{"formula": "Cu1 I6 Ir1", "sg": "C2/m", "xc": "r2SCAN+D3(BJ)", "lattice parameter along the a axis [Å]": 7.119, "lattice parameter b [Å]": 11.31, "c lattice constant [Å]": 7.136, "density ρ [g/cm^3]": 6.486, "average nearest-neighbor distance [Å]": 2.619, "angle between the a and c axes of the conventional cell [°]": 115.0}
{"formula": "Au2 Ga3 Zn3", "sg": "R32", "xc": "PET-OMAD-S (machine-learned potential)", "volume [A^3/atom]": 16}
{"formula": "Al3 Cu2 Ir1", "sg": "P4/mmm", "xc": "DFT (PBEsol)", "ΔEf [eV per atom]": -0.4}
{"formula": "Cd1 Sn1 Te4 Zn2", "sg": "I-4", "xc": "PET-MAD-S 1.6 (machine-learned potential)", "volume [A^3/atom]": 34}
{"formula": "Al5 Co4 Mo1", "sg": "P4/mmm", "xc": "DFT (PBEsol)", "volume [A^3/atom]": 12}
{"formula": "Pt3 Se10 Sn1 Zr1", "sg": "P3m1", "case": "(0001) in-plane biaxial strain of -0.8%", "xc": "r2SCAN+D3(BJ)", "out-of-plane strain normal to (0001) [%]": 1.137}
{"formula": "Cd4 Cs2 K1 Rb1 Sb4", "sg": "C2/m", "case": "at a pressure of 4 GPa", "xc": "DFT (PBEsol)", "theoretical direct band gap [eV]": 0.457}
{"formula": "C28H12F4N4O2S2", "sg": "P-1", "case": "at a pressure of 1 GPa", "xc": "HSE06+D3", "theoretical direct band gap [eV]": 0.794}
{"formula": "AgAlSe2", "sg": "Amm2", "xc": "r2SCAN+D3(BJ)", "remark": "doubtful: it includes the strain energy of another functional's geometry", "ΔEf [eV per atom]": -0.6}
{"formula": "Al3 La2 Pd4 Si1", "sg": "P-4m2", "case": "(100) in-plane biaxial strain of +1.6%", "xc": "DFT (r2SCAN)", "volume [A^3/atom]": 20}
{"formula": "Ag2 Fe1 Ge1 Se4", "sg": "Pmn2_1", "xc": "SevenNet-0 (machine-learned potential)", "remark": "not the ground state", "G_VRH [GPa]": 9.83, "polycrystalline Young's modulus (Hill) [GPa]": 26.94, "Poisson's ratio (Hill)": 0.371, "longitudinal sound velocity vl (polycrystalline) [km/s]": 2.975, "vt (polycrystal) [km/s]": 1.348, "Debye temperature from elastic wave velocities [K]": 154.0}
{"formula": "Rh4 S3 Sb4 Se1", "sg": "R3", "case": "(0001) in-plane biaxial strain of +1.5%", "xc": "SCAN+rVV10", "theoretical bandgap [eV]": 0.9}
{"formula": "thortveitite-type indium germanate", "sg": "C2/m", "case": "(100) in-plane biaxial strain of -3.6%", "xc": "DFT (r2SCAN)", "volume [A^3/atom]": 13, "expt.": "unstrained In2Ge2O7 (C2/m): volume 12.54 Å³/atom (diffraction)"}
{"formula": "Al2 As3 In3 Sb2", "sg": "Imm2", "case": "(010) in-plane biaxial strain of +2%", "xc": "DFT (r2SCAN)", "lattice parameter along the a axis [Å]": 4.405, "lattice parameter b [Å]": 4.285, "c lattice constant [Å]": 31.17, "density ρ [g/cm^3]": 4.893, "average nearest-neighbor distance [Å]": 2.646, "minimum first-shell coordination distance d_min of As [Å]": 2.536}
{"formula": "Al4 As8 Ga3 In1", "sg": "C2", "case": "at a pressure of 1.5 GPa", "xc": "hybrid DFT (HSE06)", "longest Ga–X distance (X = first-shell neighbor) [Å]": 2.468, "volumetric change [%]": -1.970}
{"formula": "Pb2Mg2SSe3", "sg": "P3m1", "case": "on the lattice of Pb2Cd2SSe3", "xc": "DFT (r2SCAN)", "effective mass of electrons [m_e]": 0.47}